## RuCu₄Al₁₀ [R3̄m]
r2SCAN results
calculated band gap: 0.00 eV

## AuInSn [Amm2], +2% uniaxial deformation along [001]
WC results
calculated band gap: 0.00 eV

## In₄Te₂SeS [P3m1], P3m1 chemical order, 25% hetero-pairs
PBE0@PBE results
calculated band gap: 0.57 eV

## W4SSe7 [P3m1]
HSE06@PBE results
calculated band gap: 1.15 eV

## InGa₃AlSb₅ [R3m], -2% isotropic strain within the (0001) plane
LDA results
calculated band gap: 0.00 eV

## RbNb₂O₅ [Cmmm], -2.25% isotropic strain within the (001) plane
r2SCAN results
calculated band gap: 0.00 eV

## Sb₂SeTe₂, nanosheet, uniaxial ε = +0.75% along the shortest lattice translation
PBE0@PBE results
calculated band gap: 1.66 eV

## Ba₃SnTi₂O₉ [P4/mmm], using the Pb₃SnTi₂O₉ cell parameters
r2SCAN results
calculated band gap: 2.22 eV

## Ni₂CuSn [R3m], -1% isotropic strain within the (0001) plane
PBEsol results
calculated band gap: 0.00 eV

## MgGeO₃ [C2/m], +2% isotropic strain within the (001) plane
PBE results
calculated band gap: 2.73 eV
measured: unstrained MgGeO3 (Pbca): optical gap = 5.68 eV (polycrystal, 295 K, diffuse reflectance)

## rock-salt GaN
HSEsol results
calculated band gap: 1.76 eV
measured: GaN (hexagonal, P63mc): band gap = 3.4 eV

## HfSi₂O₆ [C2], -0.8% isotropic strain within the (001) plane
HSE06@PBE results
calculated band gap: 6.77 eV

## zinc-blende AlAs, ε_biax = -3% in the (001) plane, all other strains zero
LDA (VWN) results
calculated band gap: 1.16 eV
measured: unstrained AlAs (F-43m): band gap = 2.23 eV

## SnC [P63mc], started as P63mc
PBE results
calculated band gap: 0.68 eV

## HfZrO4 [P-4m2], -0.5% biaxial strain in the (001) plane
PBE results
calculated band gap: 4.30 eV

## ScTlS₂ [P6₃/mmc], +5.4% [0001]/[11̄00] shear strain
PBEsol results
calculated band gap: 0.61 eV
measured: unstrained ScTlS2 (P63/mmc): band gap = 1.51 eV (optical)

## GeSc₂Se₂Te₂ [R3m]
HSE06 results
calculated band gap: 0.00 eV

## Mg₄SSeTe₂ [P1]
PBEsol results
calculated band gap: 1.93 eV

## Al2AsP [R3m]
HSE06@PBE results
calculated band gap: 2.10 eV

## MgIn2Se4 [Fd-3m]
PBE+D3(BJ) results
calculated band gap: 0.91 eV

## Hf3Al3C5 [P63/mmc]
revPBE results
calculated band gap: 0.00 eV

## CaCu₃Ti₄O₁₂ [Im3̄]
WC results
calculated band gap: 0.00 eV
measured: band gap = 1.6 eV (powder, optical absorption at room temperature)

## Y₂GaN₃ [P3̄m1], under 10 GPa pressure
PBEsol results
calculated band gap: 0.75 eV

## In₅P₄Sb [I4̄m2], +2% uniaxial deformation along [100]
PBEsol results
calculated band gap: 0.00 eV